Calculated properties

Within DFT-PBEsol, ScWO4 [Cmmm] (remark: without LO-TO splitting) is found to have an ω_max(Γ) of 817 cm^-1.
rock-salt zirconium carbide [Fm-3m] (+3% biaxial strain parallel to (110)) was studied in PET-OMAD-S (machine-learned potential) (remark: without LO-TO splitting), where its ω_max(Γ) equals 412 cm^-1. In experiments on unstrained ZrC (Fm-3m), the zone-centre TO phonon is 13 THz, or 434 cm⁻¹ (zone-centre optical mode, TO and LO not distinguished).
orthorhombic Co3Ga2Ge2 [Immm] was studied in DFT-PBEsol (remark: without LO-TO splitting), where its ω_max(Γ) equals 293 cm^-1.
rhombohedral indium sulfide (In2S3) [R-3c] was studied in DFT-HSE06 (remark: without LO-TO splitting), where its ω_max(Γ) equals 342 cm^-1. When In2S3 (tetragonal defect spinel, I41/amd) is measured, the highest zone-centre phonon is 367 cm⁻¹ (Raman scattering).
Ge3Pb3C2 [Pmm2] was studied in DFT-r2SCAN (remark: without LO-TO splitting), where its ω_max(Γ) equals 666 cm^-1.
Y2TeSeF2 [C2/m] (-0.5% biaxial strain in the (010) plane) was studied in DFT-PBEsol (remark: without LO-TO splitting), where its ω_max(Γ) equals 434 cm^-1.
Within DFT-PBEsol, cubic copper nitride (Cu3N) [Pm-3m] (remark: without LO-TO splitting) is found to have an ω_max(Γ) of 674 cm^-1. Experiment gives Cu3N (cubic anti-ReO3, Pm-3m) a highest zone-centre phonon of 629.1 cm⁻¹ (film, FTIR reflectivity and transmissivity).
Within HISS, phi-AgIn2 [I4/mcm] (remark: without LO-TO splitting) is found to have an ω_max(Γ) of 182 cm^-1.
Within DFT-r2SCAN, tetragonal TiCo2Pt [P4/mmm] (-2.25% (001) biaxial strain, out-of-plane dimension fixed) (remark: doubtful; without LO-TO splitting) is found to have an ω_max(Γ) of 281 cm^-1.
orthorhombic Ag3AuCu2Sn2 [Amm2] was studied in SevenNet-0 (machine-learned potential) (remark: without LO-TO splitting), where its ω_max(Γ) equals 159 cm^-1.
Within DFT-PBEsol, tetragonal Sr5Mg [P4/mmm] (remark: without LO-TO splitting) is found to have an ω_max(Γ) of 167 cm^-1.
Within DFT-PBEsol, tetragonal ZnSc2Zr [P4/mmm] (remark: without LO-TO splitting) is found to have an ω_max(Γ) of 206 cm^-1.
orthorhombic In4AlP3Sb2 [Imm2] (with the lattice vectors of In4AlAs3Sb2) was studied in PET-OMat-S (machine-learned potential) (remark: without LO-TO splitting), where its ω_max(Γ) equals 325 cm^-1.
trigonal Ga2B4As3Sb3 [P3m1] (+2% biaxial strain parallel to (0001)) was studied in PET-OMat-S (machine-learned potential) (remark: without LO-TO splitting), where its ω_max(Γ) equals 629 cm^-1.
Within rVV10, rhombohedral CaAgSeBr [R-3m] (remark: without LO-TO splitting) is found to have an ω_max(Γ) of 228 cm^-1.
orthorhombic TiW2NbC4 [Pmm2] was studied in DFT-PBEsol (remark: without LO-TO splitting), where its ω_max(Γ) equals 691 cm^-1.